Calculated properties

With GGA-PBEsol, we obtain for orthorhombic ordered W₁.₅Mo₁.₅BP [Amm2, No. 38] (+2% biaxial strain parallel to (001), zero out-of-plane strain) an average distance from each atom to its closest neighbor of 2.266 Å, a minimum first-shell distance around W of 2.330 Å and a distance from W to its farthest first-shell neighbor of 3.133 Å.

With PBE+D3, we obtain for Mg3Li2Au [P-3m1] (+1.5% biaxial strain in the (10-10) plane) an atomic volume of 18.2 A^3/atom.

Calculations on γ-Si₃N₄ with LDA yield an energy relative to the I4̄3d phase of -24.64 meV/atom.

Calculations on ScLa2InO6 [R3] with MACE-MPA-0 (machine-learned potential) yield a lowest ω_opt(Γ) (< 0 if imaginary) of 104.3 cm-1.

Calculations on monoclinic SnCoCu₂Se₄ [C2, No. 5] with GGA-PBE yield an atomic volume of 23.2 A^3/atom. Measurements on SnCoCu2Se4 (I-42m) find a volume of 22.72 Å³/atom (diffraction).

With revPBE, we obtain for hcp Cu [P6₃/mmc, No. 194] (remark: doubtful: it includes the strain energy of another functional's geometry) an E − E_fcc of 9.02 meV/atom.

With GFN1-xTB (tight binding), we obtain for hexagonal Ge₃C [P6₃mc, No. 186] an atomic volume of 18.6 A^3/atom.

Calculations on trigonal ordered Hg₀.₅Zn₀.₅S [P3m1, No. 156] (under biaxial strain of +0.5% in the (101̄0) plane) with HSE06@PBE yield a calculated Eg of 1.41 eV.

With GGA-PBE, we obtain for VTaC2 [P4/mmm] a stiffness matrix element C13 of 114.5 GPa, a stiffness matrix element C33 of 694.8 GPa and a stiffness matrix element C44 of 180.0 GPa.

With GGA-PBE, we obtain for trigonal SnCoLi₂ [P3̄m1, No. 164] an atomic volume of 16.6 A^3/atom.

Calculations on trigonal ZnSiN₂ [P3m1, No. 156] with LDA yield a calculated Eg (direct) of 0.715 eV.

With AM05, we obtain for hexagonal GaYGe [P6̄2m, No. 189] (remark: doubtful: it includes the strain energy of another functional's geometry) a formation energy from the elements of -0.59 eV atom⁻¹.

With PET-OMat-S (machine-learned potential), we obtain for β-AlNi an atomic volume of 12.0 A^3/atom. Measurements on it find a volume of 11.96 Å³/atom (diffraction).

Calculations on orthorhombic Zr₃N₂O₃ [Cmc2₁, No. 36] (under biaxial strain of +2.25% in the (001) plane) with HSE06@PBE yield a calculated Eg of 4.18 eV.

Calculations on CuPt-type In₀.₅Ga₀.₅As with SevenNet-0+D3(BJ) (machine-learned potential) yield a B0 of 55 GPa.

Calculations on cubic ZnAg [Pm3̄m, No. 221] (at the lattice parameters of MnZn) with optB86b-vdW yield a density of electronic states g(E) within roughly 0.2 eV on either side of the Fermi level of 0.217 states/eV per atom and a mean carrier speed at the Fermi energy of 15.33 10⁵ m/s.